First-principles data

crystal & symmetry & system & lab value & functional & remark & highest optical phonon frequency at Γ [cm⁻¹] \\
\hline
Ru2NbTi & Cmcm, No. 63 & - & - & PET-OMat-S (machine-learned potential) & without LO-TO splitting & 249 \\
L12 SnNi3 & Pm-3m, No. 221 & - & - & WC & without LO-TO splitting & 290 \\
Na2GeN2 & I4/mmm & - & - & SOGGA & without LO-TO splitting & 955 \\
NiCoScB2 & I-4m2, No. 119 & - & - & PBEsol & without LO-TO splitting & 572 \\
GaIn2AsSb2 & Cm, No. 8 & - & - & PBEsol & without LO-TO splitting & 164 \\
Mg3Zn2S5 & R-3m & - & - & r2SCAN & without LO-TO splitting & 397 \\
h-BN & P63/mmc & at 4 GPa & BN (hexagonal layered (h-BN), P63/mmc) at ambient pressure: highest zone-centre phonon = 1365 cm⁻¹ (powder, Raman spectroscopy) & r2SCAN+rVV10 & without LO-TO splitting & 1380 \\
GaAlPBi & P3m1, No. 156 & - & - & PBEsol & without LO-TO splitting & 362 \\
ordered Zr0.5Ti0.5Te2 & C2/m, No. 12 & -1.2% uniaxial deformation along [100] & - & r2SCAN+D3(BJ) & without LO-TO splitting & 248 \\
Pb3SiGe4 & R3m & on the lattice of Sn3SiGe4 & - & PBEsol & without LO-TO splitting & 354 \\
NiSe2 & P-3m1, No. 164 & - & - & HSE06+D3(BJ) & without LO-TO splitting & 302 \\
Mg5SeTe4 & I-4m2 & -1% biaxial strain in the (001) plane & - & PBEsol & without LO-TO splitting & 294 \\
PdMoTa4 & P4/mmm, No. 123 & - & - & MACE-MPA-0 (machine-learned potential) & without LO-TO splitting & 195 \\
RbCsMgBrCl3 & I4mm & +1% biaxial strain in the (001) plane & - & PBEsol+D3(BJ)+SOC & without LO-TO splitting & 270 \\
TiN & P-62m, No. 189 & - & - & SevenNet-0 (machine-learned potential) & without LO-TO splitting & 577 \\
Rb5H4Cl & Immm & - & - & SevenNet-0 (machine-learned potential) & without LO-TO splitting & 578 \\
SnCaO3 & Cmcm, No. 63 & +2% [100] uniaxial strain, lateral dimensions fixed & - & r2SCAN & without LO-TO splitting & 687 \\
Ga2Al2AsBi3 & P3m1, No. 156 & - & - & PET-OMat-S (machine-learned potential) & without LO-TO splitting & 286 \\
ordered Sc0.5Al0.5N & P3m1, No. 156 & at 7.5 GPa & - & PBEsol & without LO-TO splitting & 688 \\
Ba2InO3Br & P4/nmm & +2% biaxial strain in the (001) plane, other dimensions held & - & PBEsol & without LO-TO splitting & 570 \\
Zn3MgSe2Te2 & P3m1, No. 156 & - & - & vdW-DF2 & without LO-TO splitting & 273 \\
ZnRu2V & P4/mmm, No. 123 & at 12 GPa & - & HSE06 & without LO-TO splitting & 317 \\
AlTlZnSe3Te & P1, No. 1 & (001) plane strained biaxially by -1% & - & PET-MAD-S 1.6 (machine-learned potential) & without LO-TO splitting & 350 \\
GaRh7 & Fm-3m, No. 225 & +2.4% [001] uniaxial strain, lateral dimensions fixed & - & PET-MAD-S 1.6 (machine-learned potential) & without LO-TO splitting & 253 \\